At the PBE level, intermetallic Ta<sub>2</sub>Ni<sub>5</sub> (C2/m) shows a formation energy of -0.3 eV/atom. According to r2SCAN, Sr<sub>4</sub>ZnRe<sub>2</sub>O<sub>12</sub> (strontium zinc rhenium oxide) (R-3m) has a volume of 13 Å³/atom. At the a learned potential, which relaxed it where DFT didn't level, Tl<sub>2</sub>Hg<sub>3</sub>S<sub>4</sub> (thallium mercury sulfide) (C2/c) shows a volume, as a learned potential alone relaxes it of 24.77 Å³ per atom, a formation energy, as a learned potential alone relaxes it of -0.282 eV per atom and an energy above rivals, as a learned potential alone relaxes it of -9 meV per atom. According to r²SCAN+U, BaMnF<sub>4</sub> (barium manganese fluoride) (Cmc2<sub>1</sub>) has a largest atomic moment of 4.20 μB, a magnetisation of 0.00 T and a lead of parallel spins over the best other order of -15 meV per magnetic atom. Experimentally, it has an ordered moment of 4.8 μB (for Mn, neutron diffraction). According to r2SCAN, La<sub>2</sub>MgP<sub>2</sub> (lanthanum magnesium phosphide) (I4/mmm) has a formation energy of -1.3 eV/atom. At the HSE06 level, LiLaP<sub>2</sub>Se<sub>6</sub> (R3) shows a calculated least direct gap of 2.83 eV. At the r²SCAN+U level, LiV2O5 (Cmcm) shows a volume of 10 Å³/atom. Experimentally, LiV2O5 (Pnma) has a volume of 11.66 Å³/atom (diffraction). At the r²SCAN+rVV10 level, ordered Rb<sub>0.5</sub>Na<sub>0.5</sub>LuO<sub>2</sub> (R-3m) shows a magnetic moment of 0.0 μB/atom. According to PBE, Ta<sub>2</sub>WReB<sub>6</sub> (tantalum tungsten rhenium boride) (Amm2) has a bulk modulus of 318 GPa. At the r2SCAN level, FePtGe (iron platinum germanide) (F-43m) shows a volume of 17 Å³/atom. At the PBE level, Sc6AlSn (P-6m2) shows a volume of 22 Å³/atom. At the PBE level, intermetallic VAu<sub>3</sub> (Pm-3m) shows a largest atomic moment of 2.62 μB, a magnetisation of 0.00 T, a size of the spin polarisation at Fermi level of 0.0 % and a lead of parallel spins over the best other order of -20 meV per magnetic atom. At the PBE level, Ta<sub>3</sub>C<sub>2</sub> (tantalum carbide) (C2/m) shows a volume of 13 Å³/atom. At the r2SCAN level, Ba<sub>2</sub>SrTeO<sub>6</sub> (I4/m) shows a formation energy of -2.6 eV/atom. According to r2SCAN, KPt<sub>2</sub>IrS<sub>6</sub> (potassium platinum iridium sulfide) (C2/m) has an energy given off on taking up O2 of 4.45 eV per molecule and a mass that the first step takes up as O2 of 3.9 %. At the r2SCAN level, KNaSiF<sub>6</sub> (F-43m) shows an electronic permittivity by r2SCAN of 1.79. At the HSE06+D3 level, PbBeF<sub>4</sub> (lead beryllium fluoride) (Cmcm) shows a volume of 14 Å³/atom. Experiment gives PbBeF4 (Pnma) a volume of 12.91 Å³/atom (diffraction). At the a study of an altermagnet's splitting in HSE06 (with r²SCAN+U's k-mesh correction) level, Co<sub>2</sub>As<sub>2</sub>O<sub>5</sub> (C2) shows a mean altermagnetic splitting in HSE06 of 0.064 eV. At the r²SCAN+U level, Cs3FeO(PO4) (Cc) shows a density of 4.25 g/cm³ and an energy above competing phases of 128 meV/atom. According to HSE06, K<sub>3</sub>InBr<sub>4</sub> (potassium indium bromide) (Pm-3m) has a calculated least direct gap of 2.66 eV. At the r²SCAN+rVV10 level, ZrMoI7 (Cm) shows a largest atomic moment of 1.55 μB and a magnetisation of 0.07 T. At the r2SCAN level, Tl<sub>4</sub>Cu<sub>2</sub>Fe<sub>4</sub>O<sub>9</sub> (thallium copper iron oxide) (P-1) shows a density of 6.93 g/cm³, an energy above competing phases of 26 meV/atom and a cohesive energy of 4.37 eV/atom. According to r²SCAN+D4, La<sub>4</sub>C<sub>2</sub>TeCl<sub>2</sub> (P-3m1) has a density of 5.38 g/cm³. According to r2SCAN, SrNi<sub>2</sub>As<sub>2</sub> (strontium nickel arsenide) (P4/nmm) has a bulk modulus of 99 GPa. According to r2SCAN, LiSc<sub>2</sub>NbC<sub>2</sub> (lithium scandium niobium carbide) (R-3m) has a formation energy of -0.6 eV/atom. According to r2SCAN, ZrMoF6 (Fm-3m) has a formation energy of -3.1 eV/atom. According to r2SCAN, YThMo<sub>2</sub>N<sub>6</sub> (yttrium thorium molybdenum nitride) (Imm2) has a volume of 12 Å³/atom. According to r2SCAN, RaPr2W2O10 (Ccce) (remark: 4f levels left out) has a calculated band gap of 3.4 eV. According to r2SCAN, YPtAs (yttrium platinum arsenide) (P6<sub>3</sub>mc) has a formation energy of -1.4 eV/atom. At the PBE level, Ca3Ge4B12 (P2/m) shows a formation energy of -0.3 eV/atom. At the r2SCAN level, LuYF<sub>6</sub> (lutetium yttrium fluoride) (P-6m2) shows a magnetic moment of 0.0 μB/atom. At the r2SCAN level, La12Ni2Pb3 (I4/mmm) shows a largest atomic moment of 0.14 μB, a magnetisation of 0.06 T, a size of the spin polarisation at Fermi level of 31 % and a lead of parallel spins over the best other order of 7 meV per magnetic atom.